compound & symmetry & case & observed & functional & result \\
\hline
Ni$_3$PtGeSi$_3$ & Pm, No. 6 & uniaxially strained by -3% along [100] & - & GGA-PBEsol & cell length a 5.107 Å; lattice parameter b 3.492 Å; lattice constant c 5.751 Å; density 8.551 g/cm3; mean distance to the closest neighbouring atom 2.312 Å; shortest Ge nearest-neighbour distance 2.357 Å \\
Pb$_2$Cs$_2$ClBr$_5$ & Fmm2, No. 42 & under biaxial strain of -1.6% in the (010) plane & - & GGA-PBEsol & cell length a 10.99 Å; lattice parameter b 11.99 Å; lattice constant c 11.30 Å; density 4.973 g/cm3; mean distance to the closest neighbouring atom 3.019 Å; shortest Br nearest-neighbour distance 2.934 Å \\
ZnIn2GeO6 & R-3 & - & - & GGA-PBE & cell length a 5.421 Å; lattice constant c 13.70 Å; density 6.628 g/cm3; mean distance to the closest neighbouring atom 1.993 Å \\
rutile HfO2 & P42/mnm & - & HfO2 (phase not stated): density 10.2 g/cm³ & GGA-PBE & cell length a 4.876 Å; lattice constant c 3.240 Å; density 9.075 g/cm3; mean distance to the closest neighbouring atom 2.104 Å; shortest O nearest-neighbour distance 2.104 Å; maximum distance from O to its first-shell neighbors 2.106 Å \\
Pd$_3$YN$_2$I$_2$ & Cc, No. 9 & - & - & GGA-PBE & cell length a 11.08 Å; lattice parameter b 11.55 Å; lattice constant c 5.925 Å; density 6.170 g/cm3; mean distance to the closest neighbouring atom 2.207 Å; conventional unit-cell parameter β 101.6 ° \\
Cd$_2$SeTe & P3m1, No. 156 & under biaxial strain of +3% in the (0001) plane & - & GGA-PBE & cell length a 4.668 Å; lattice constant c 7.248 Å; density 5.237 g/cm3; mean distance to the closest neighbouring atom 2.760 Å; shortest Cd nearest-neighbour distance 2.694 Å; maximum distance from Cd to its first-shell neighbors 2.875 Å \\
InTl & R$\bar{3}$m, No. 166 & - & - & GGA-PBE & cell length a 3.454 Å; lattice constant c 16.95 Å; density 9.082 g/cm3; mean distance to the closest neighbouring atom 3.454 Å \\
AlGaB$_2$N$_4$ & P3m1, No. 156 & under 4 GPa & - & PBE+D3(BJ) & cell length a 2.598 Å; lattice constant c 12.96 Å; density 3.823 g/cm3; mean distance to the closest neighbouring atom 1.740 Å; shortest N nearest-neighbour distance 1.500 Å; maximum distance from N to its first-shell neighbors 2.094 Å \\
rock-salt ZnO & Fm-3m & +1% biaxial strain in the (111) plane & ZnO (rocksalt, Fm-3m): a = 4.275 Å (high-pressure phase, X-ray diffraction); unstrained ZnO (rock salt, Fm-3m): density 6.91 g/cm³ & GGA-PBE & cell length a 4.356 Å; density 6.543 g/cm3; mean distance to the closest neighbouring atom 2.178 Å; shortest O nearest-neighbour distance 2.178 Å; maximum distance from O to its first-shell neighbors 2.178 Å; ε$_⊥$ (normal to the (111) plane) -0.807 % \\
AgLi$_2$F$_3$ & P$\bar{3}$m1, No. 164 & - & - & GGA-PBEsol & cell length a 2.903 Å; lattice constant c 8.120 Å; density 5.008 g/cm3; mean distance to the closest neighbouring atom 2.086 Å \\
TaNbRu5Pt & Pmm2 & -1% biaxial strain in the (001) plane & - & GGA-PBE & cell length a 3.866 Å; lattice parameter b 3.874 Å; lattice constant c 7.877 Å; density 13.71 g/cm3; mean distance to the closest neighbouring atom 2.733 Å; shortest Ru nearest-neighbour distance 2.727 Å \\
AlGaO$_3$ & R$\bar{3}$, No. 148 & - & - & GGA-PBEsol & cell length a 4.884 Å; lattice constant c 13.25 Å; density 5.267 g/cm3; mean distance to the closest neighbouring atom 1.883 Å \\
Nb$_4$ZrC$_2$N$_3$ & R$\bar{3}$m, No. 166 & under 5 GPa & - & GGA-PBE & cell length a 3.158 Å; lattice constant c 38.60 Å; density 7.904 g/cm3; mean distance to the closest neighbouring atom 2.210 Å; Zr-site bond length averaged over the 6 nearest neighbours 2.306 Å \\
Mo2S3Se & - & sheet & - & GGA-PBEsol & cell length a 3.171 Å; lattice parameter b 5.488 Å; mean distance to the closest neighbouring atom 2.409 Å; thickness between the outermost atoms 3.272 Å; shortest Se nearest-neighbour distance 2.514 Å; maximum distance from Se to its first-shell neighbors 2.517 Å \\
GeVCSn & R3m, No. 160 & under 8 GPa & - & rev-vdW-DF2 & cell length a 3.035 Å; lattice constant c 24.37 Å; density 6.516 g/cm3; mean distance to the closest neighbouring atom 2.142 Å; shortest Sn nearest-neighbour distance 2.284 Å; maximum distance from Sn to its first-shell neighbors 2.284 Å \\
312 MAX phase Ti$_3$C$_2$Ge & - & under biaxial strain of +1.2% in the (0001) plane & unstrained Ti3C2Ge (P63/mmc): a = 3.07, c = 17.76 Å, density 5.55 g/cm³ & GGA-PBE & cell length a 3.134 Å; lattice constant c 17.79 Å; density 5.273 g/cm3; mean distance to the closest neighbouring atom 2.233 Å; shortest C nearest-neighbour distance 2.103 Å; maximum distance from C to its first-shell neighbors 2.215 Å \\
gamma-AlLiO$_2$ & - & under biaxial strain of -0.5% in the (001) plane & unstrained AlLiO2 (P41212): a = 5.169, c = 6.268 Å; unstrained AlLiO2 (γ, P41212): density 2.605 g/cm³ & GGA-PBEsol & cell length a 5.147 Å; lattice constant c 6.291 Å; density 2.627 g/cm3; mean distance to the closest neighbouring atom 1.806 Å; shortest Al nearest-neighbour distance 1.761 Å; maximum distance from Al to its first-shell neighbors 1.774 Å \\
BaSiO$_3$ & Amm2, No. 38 & under biaxial strain of +2% in the (001) plane & unstrained BaSiO3 (monoclinic): density 4.4 g/cm³ & GGA-PBEsol & cell length a 3.256 Å; lattice parameter b 6.460 Å; lattice constant c 6.426 Å; density 5.244 g/cm3; mean distance to the closest neighbouring atom 1.877 Å; shortest O nearest-neighbour distance 1.622 Å \\
Tl3SbCl6 & Fm-3m & at 3 GPa & - & GGA-PBE & cell length a 10.86 Å; density 4.910 g/cm3; mean distance to the closest neighbouring atom 2.871 Å; shortest Tl nearest-neighbour distance 2.833 Å; maximum distance from Tl to its first-shell neighbors 3.842 Å; ΔV/V$_0$ -11.58 % \\
ZrSi3C2Ge2 & R3m & at 4 GPa & - & GGA-PBEsol & cell length a 3.035 Å; lattice constant c 43.27 Å; density 4.975 g/cm3; mean distance to the closest neighbouring atom 2.118 Å; shortest Si nearest-neighbour distance 1.835 Å; maximum distance from Si to its first-shell neighbors 2.642 Å \\
InGa$_2$P$_3$ & P3m1, No. 156 & under biaxial strain of -0.75% in the (0001) plane & - & r²SCAN & cell length a 3.928 Å; lattice constant c 9.775 Å; density 4.414 g/cm3; mean distance to the closest neighbouring atom 2.381 Å; shortest In nearest-neighbour distance 2.478 Å; maximum distance from In to its first-shell neighbors 2.546 Å \\
NiZrSi$_2$ & Pmn2$_1$, No. 31 & under biaxial strain of -0.5% in the (001) plane & - & GGA-PBEsol & cell length a 3.829 Å; lattice parameter b 5.616 Å; lattice constant c 5.200 Å; density 6.121 g/cm3; mean distance to the closest neighbouring atom 2.437 Å; shortest Zr nearest-neighbour distance 2.697 Å \\
PbSiCSn & P3m1, No. 156 & - & - & rev-vdW-DF2 & cell length a 3.356 Å; lattice constant c 26.51 Å; density 7.051 g/cm3; mean distance to the closest neighbouring atom 2.340 Å \\
monoclinic In$_{2}$GaAlN$_{4}$ & Cm, #8 & -2% uniaxial strain along [100] & - & GGA-PBE & cell length a 12.11 Å; lattice parameter b 3.376 Å; lattice constant c 5.859 Å; density 5.942 g/cm3; mean distance to the closest neighbouring atom 1.982 Å; shortest Ga nearest-neighbour distance 1.935 Å \\
TiSrBaO$_4$ & I4mm, No. 107 & - & - & GGA-PBEsol & cell length a 3.939 Å; lattice constant c 12.95 Å; density 5.569 g/cm3; mean distance to the closest neighbouring atom 2.155 Å \\
Nb$_3$Ti$_4$ZrN$_8$ & R3m, No. 160 & under 5 GPa & - & r²SCAN & cell length a 3.047 Å; lattice constant c 60.32 Å; density 6.919 g/cm3; mean distance to the closest neighbouring atom 2.139 Å; shortest Nb nearest-neighbour distance 2.191 Å; maximum distance from Nb to its first-shell neighbors 2.205 Å \\
InBNP & P3m1, No. 156 & under 5 GPa & - & GGA-PBE & cell length a 3.328 Å; lattice constant c 5.673 Å; density 5.206 g/cm3; mean distance to the closest neighbouring atom 1.812 Å; In-site bond length averaged over the 3 nearest neighbours 2.138 Å \\
FePt2Cu & Pmmm & -2% uniaxial strain along [010] & unstrained FePt2Cu (tulameenite, P4/mmm): density 14.9 g/cm³ & GGA-PBEsol & cell length a 3.610 Å; lattice parameter b 3.796 Å; lattice constant c 3.921 Å; density 15.75 g/cm3; mean distance to the closest neighbouring atom 2.619 Å; shortest Fe nearest-neighbour distance 2.619 Å \\
Ni$_6$FeMn & P4/mmm, No. 123 & under biaxial strain of -1% in the (001) plane & - & GGA-PBE & cell length a 3.524 Å; lattice constant c 7.186 Å; density 8.617 g/cm3; mean distance to the closest neighbouring atom 2.492 Å; shortest Ni nearest-neighbour distance 2.492 Å; maximum distance from Ni to its first-shell neighbors 2.537 Å \\
Ge3SiO8 & P2 & -1.5% biaxial strain in the (100) plane & - & GGA-PBEsol & cell length a 4.319 Å; lattice parameter b 5.194 Å; lattice constant c 4.647 Å; density 5.958 g/cm3; mean distance to the closest neighbouring atom 1.814 Å; shortest Si nearest-neighbour distance 1.770 Å \\
WPCl & P$\bar{6}$m2, No. 187 & under 1 GPa & - & PBE+D3(BJ) & cell length a 3.000 Å; lattice constant c 12.79 Å; density 8.334 g/cm3; mean distance to the closest neighbouring atom 2.499 Å; shortest P nearest-neighbour distance 2.479 Å; maximum distance from P to its first-shell neighbors 2.479 Å \\
V$_5$Fe$_2$Li$_5$O$_{12}$ & C2, No. 5 & - & - & PBE+U & cell length a 5.240 Å; lattice parameter b 8.898 Å; lattice constant c 9.946 Å; conventional unit-cell parameter β 99.40 ° \\